Simulation summary

NbTaSe4 (C2/m) / r²SCAN+rVV10 / cell volume per atom 22.1 Å3/atom
Y2ScGa2 (P4/mbm) / r2SCAN meta-GGA / cell volume per atom 23.8 Å3/atom
C16H20N2O (C2) / r²SCAN+rVV10 / cell volume per atom 8.9 Å3/atom
VCuCs2Se4 (Fddd) / r²SCAN+rVV10 / cell volume per atom 31.5 Å3/atom
KSr2AtO6 (R-3) / r2SCAN meta-GGA / cell volume per atom 16.6 Å3/atom
Ni2Se3 (P-31c) / r2SCAN meta-GGA / cell volume per atom 17.6 Å3/atom
Cu2Ba3P4 (C2/m) / r2SCAN meta-GGA / cell volume per atom 23.1 Å3/atom
Mg11La (I4_1/amd) / r2SCAN meta-GGA / cell volume per atom 24.5 Å3/atom
Cu6BaP2 (P4/mmm) / r2SCAN meta-GGA / cell volume per atom 16.0 Å3/atom
MnBa3Sb2O9 (P-3m1) / r²SCAN+U / cell volume per atom 14.0 Å3/atom
cadmium indium telluride (CdIn2Te4) (I-42m) / r²SCAN+rVV10 / cell volume per atom 35.1 Å3/atom; vs lab value: CdIn2Te4 (I-4): volume 34.10 Å³/atom (diffraction)
ScYCS (P6_3mc) / r2SCAN meta-GGA / cell volume per atom 17.3 Å3/atom
La2Pd2Sn (P4/mbm) / r2SCAN meta-GGA / cell volume per atom 24.8 Å3/atom
Au2Cu2PtPd2 (C2/m) / r2SCAN meta-GGA / cell volume per atom 14.8 Å3/atom
NiLa2 (Cmcm) / r2SCAN meta-GGA / cell volume per atom 28.2 Å3/atom
TcNb2Ba4O12 (R3m) / r2SCAN meta-GGA / cell volume per atom 14.2 Å3/atom
CuPt2Pd5 (I4/mmm) / r2SCAN meta-GGA / cell volume per atom 14.6 Å3/atom
Ga7ZnBa2 (P-4m2) / r2SCAN meta-GGA / cell volume per atom 22.1 Å3/atom
Sc3SI4Br3 (P3m1) / r²SCAN+rVV10 / cell volume per atom 32.5 Å3/atom
HfInKTe3 (P2_1/m) / r²SCAN+rVV10 / cell volume per atom 33.4 Å3/atom
La2ZnN2 (I4/mmm) / r2SCAN meta-GGA / cell volume per atom 18.1 Å3/atom
Y4N3S (P6_3/mmc) / r2SCAN meta-GGA / cell volume per atom 16.2 Å3/atom
PtLiTeO6 (P-31c) / r2SCAN meta-GGA / cell volume per atom 11.6 Å3/atom
Al3GaPd4 (R-3m) / r2SCAN meta-GGA / cell volume per atom 14.2 Å3/atom
ReO2Br2 (I4/mmm) / r²SCAN+rVV10 / cell volume per atom 21.0 Å3/atom
TiInMnS3 (Cmcm) / r2SCAN meta-GGA / cell volume per atom 19.5 Å3/atom
Bi3Y6Sb2Te (C2/m) / r²SCAN+rVV10 / cell volume per atom 30.3 Å3/atom
EuGdH4 (P4/mmm) / r2SCAN meta-GGA / cell volume per atom 13.4 Å3/atom
Au4AgCu (Cmmm) / r2SCAN meta-GGA / cell volume per atom 16.7 Å3/atom
C8H9I3O2Te (P-1) / r²SCAN+rVV10 / cell volume per atom 15.1 Å3/atom; vs lab value: volume 15.50 Å³/atom (293 K, diffraction)
In3Au4Sr2Ge (P-4m2) / r2SCAN meta-GGA / cell volume per atom 24.3 Å3/atom
GaRh5Y2B2 (P4/mbm) / r2SCAN meta-GGA / cell volume per atom 14.1 Å3/atom